First-principles data

## Ag3VS4 (space group P-43m, #215)
PBEsol results
volume: 25.2 Å³ per atom

## Cs7Co7O16 (space group P-4)
r2SCAN+U results
volume: 19.5 Å³ per atom

## HfTa2O7 (space group C2/c, #15)
PBE results
volume: 12.6 Å³ per atom

## FeGa2Se4 (space group I-4, #82)
r2SCAN results
volume: 24.5 Å³ per atom

## La2ZnSb4 (space group P-4m2, #115)
r2SCAN+rVV10 results
volume: 28.4 Å³ per atom

## MgBeH4 (space group Ama2, #40)
r2SCAN results
volume: 9.9 Å³ per atom

## LiFeP2O7 (space group C2, #5)
PBE+U results
volume: 10.9 Å³ per atom
lab value: LiFeP2O7 (P21): volume 11.51 Å³/atom (diffraction)

## Zn2FeRuO6 (space group R3)
r2SCAN+U results
volume: 10.3 Å³ per atom

## Tm(OH)2Cl (space group P2_1/m, #11)
optB86b-vdW results
volume: 11.4 Å³ per atom
lab value: volume 11.73 Å³/atom (140 K, diffraction)

## V2InN (space group P6_3/mmc, #194)
r2SCAN results
volume: 13.6 Å³ per atom

## 12R-PbI2
r2SCAN+rVV10 results
volume: 42.4 Å³ per atom
lab value: volume 41.84 Å³/atom (diffraction)

## TlAuHfSe3 (space group Cmcm, #63)
r2SCAN results
volume: 26.1 Å³ per atom

## Co3V3S8 (space group R-3m, #166)
r2SCAN results
volume: 16.8 Å³ per atom

## Ruddlesden–Popper Sr2FeO3F
r2SCAN+U+rVV10 results
volume: 13.9 Å³ per atom
lab value: volume 13.95 Å³/atom (diffraction)

## Ba2XeO6 (space group P-3m1)
PBE results
volume: 15.6 Å³ per atom

## SrNi2O5 (space group C2/c, #15)
r2SCAN+rVV10 results
volume: 11.8 Å³ per atom